Pt₂AuIn₄ in #166 | DFT (r2SCAN) | computed bandgap 0.00 eV
CsDy(C₂O₄)(SO₄)·H₂O in #14 | DFT (r2SCAN) | cell volume per atom 13.4 A^3/atom; vs observed: volume 13.48 Å³/atom (273 K, diffraction)
CaLa₁₇Sc₆O₃₆ in #1 | DFT (r2SCAN) (remark: the magnetic order is undecided) | net magnetization 0.02 μ_B/atom
Mg₂Pd₅Tl in #55 | DFT (r2SCAN) | cell volume per atom 16.1 A^3/atom
Ca₁₀Si₃O₁₂(SO₄)₃F₂ in #174 | DFT (r2SCAN) | ΔHf -2.98 eV per atom
tau-boride Zr₂Ni₂₁B₆ | DFT (r2SCAN) | net magnetization 0.00 μ_B/atom
Fe3NiSi in P213 | DFT (r2SCAN) | net magnetization 1.73 μ_B/atom
Ag₂HgSnTe₂Se₂ in #1 | HSE06+D3 | ΔHf -0.21 eV per atom
Sc₈Sb₄S₃ in #166 | DFT (r2SCAN) | density 4.62 g/cm³ | decomposition energy ΔEd (compound minus competing phases) 150 meV atom⁻¹ | atomization energy per atom 4.74 eV per atom | density of states at the Fermi level 0.56 per eV per atom
Pd₂Si (213) surface in #139 | DFT (r2SCAN) | E_vac − EF 4.73 eV; vs observed: Pd2Si (P-62m): work function 5.1 eV
Mg₂PbSnP₄ in #82 | DFT (r2SCAN) | effective static dielectric constant seen by a point charge 12.5
BiGaSe3 in Ama2 | r²SCAN+D4 | computed bandgap 1.57 eV
CdP₄ in #14 | DFT (PBEsol) | computed bandgap 0.16 eV; vs observed: band gap 1.15 eV (monoclinic, polycrystal, thermal gap from electrical measurements, resistivity and Hall constant)
HfTiO₄ in #65 | DFT (r2SCAN) | density 7.01 g/cm³ | decomposition energy ΔEd (compound minus competing phases) 61 meV atom⁻¹ | atomization energy per atom 7.24 eV per atom; vs observed: HfTiO4 (Pbcn): density 7.21 g/cm³
Si₂SeS in #26 | r²SCAN+D4 | ΔHf -0.05 eV per atom
ZnIn₂SnO₆ (011̄2) surface in #146 | DFT (r2SCAN) | surface energy σ 1.36 J/m2